r2SCAN+D3(BJ)-ATM run on Mg2Sc2MoWO8 in C2/m, +1.5% uniaxial strain along [010], other dimensions held (remark: not the ground state) finished: calculated bandgap = 0.95 eV
r2SCAN run on CuIn3As2S2 in P-4m2 finished: calculated bandgap = 0.00 eV
PBEsol run on Mg2CoSn in P6_3/mmc, no. 194, under uniaxial strain of +2% in the [11-20] direction finished: calculated bandgap = 0.00 eV
HSE06 run on PtAg3 in Pm-3m, +1% uniaxial strain along [001] finished: calculated bandgap = 0.00 eV
r2SCAN0 run on HgCdS2 in Cm, no. 8 finished: calculated bandgap = 2.07 eV
r2SCAN run on NaIrTe2 in P6_3/mmc, no. 194, (0001) in-plane biaxial strain of -0.75% finished: calculated bandgap = 0.78 eV
LDA run on Pb4CdSTe4 in R-3m, no. 166, external pressure of 4 GPa finished: calculated bandgap = 0.27 eV
PBEsol+D3(BJ) run on GaAlSeS in P3m1, no. 156, -3% biaxial strain parallel to (0001), zero out-of-plane strain finished: calculated bandgap = 0.76 eV
HSEsol run on Cr2Mn3Al in P4/mmm, no. 123, (001) in-plane biaxial strain of +1.5% finished: calculated bandgap = 0.00 eV
HSE06 run on MgTe in Cmc2_1, no. 36 finished: calculated bandgap = 3.32 eV; vs measured: MgTe (zincblende, F-43m): band gap = 3.4 eV (direct, low temperature)
GW (G0W0 from HSE06) run on Ba3SiO5 in P-43m finished: calculated bandgap = 4.91 eV
B1WC run on Cd2SiO4 in I-42d, no. 122, using the Zn2SiO4 cell parameters finished: calculated bandgap = 3.20 eV
HSE06 run on Na2Al2Po3Te in Fmm2, no. 42 finished: calculated bandgap = 1.60 eV
HSE06 run on CaYRh2 in Cmmm, no. 65 finished: calculated bandgap = 0.00 eV
HSE06 run on Sc3NiGa2Al3 in P-62m, no. 189 finished: calculated bandgap = 0.00 eV
WC run on ZnGeN2 in P6_3/mmc, no. 194 finished: calculated bandgap = 0.00 eV; vs measured: ZnGeN2 (Pna21): band gap = 3.4 eV (direct)
SOGGA run on ErSeF in P4/nmm, no. 129 finished: calculated bandgap = 0.00 eV
HSE06 run on GeClI in Pnma, no. 62 finished: calculated bandgap = 3.23 eV
HISS run on Ba2Sn3O8 in C2/m, +0.75% biaxial strain in the (001) plane finished: calculated bandgap = 4.90 eV
OFR2 run on Sn4SSe3 in R-3m, -3.6% uniaxial strain along [1-100] finished: calculated bandgap = 0.00 eV; vs measured: unstrained Sn4SSe3 (alloy, Pnma): band gap = 0.99 eV (77 K)
LDA run on PbCd5Te3S3 in P1 finished: calculated bandgap = 0.96 eV
HSE06 run on BaZnO2 in P3_121, no. 152 finished: calculated bandgap = 3.94 eV
ωB97X run on Zn2CdHgS3Se in Amm2 finished: calculated bandgap = 6.04 eV
r2SCAN run on LaCoH6 in R-3m, no. 166 finished: calculated bandgap = 2.12 eV
SOGGA run on CaSn2As in P4/mmm, no. 123, using the CaSn2Sb cell parameters finished: calculated bandgap = 0.00 eV
HISS run on RuAl5 in P-62m finished: calculated bandgap = 0.00 eV
HSE06 run on K2NaInBr4 in P2/m, no. 10 finished: calculated bandgap = 3.74 eV
HSE06 run on Mo2Pt3Ni in P-6m2, no. 187 finished: calculated bandgap = 0.00 eV
DD-RSH-CAM run on GaVO4 in I4_1/amd, no. 141, using the ScVO4 cell parameters finished: calculated bandgap = 4.85 eV
PBEsol run on IrSe2 in P42/mnm finished: calculated bandgap = 0.00 eV; vs measured: IrSe2 (orthorhombic, Pnma): optical gap = 1.0 eV (polycrystal, p-type, approximate value)
TM run on InGaSb2 in R3m, no. 160 (remark: doubtful: the cell isn't fully relaxed) finished: calculated bandgap = 0.00 eV; vs measured: Ga0.5In0.5Sb (alloy, F-43m): band gap = 0.34 eV
LDA run on SrSnSO6 in P312, no. 149 finished: calculated bandgap = 2.83 eV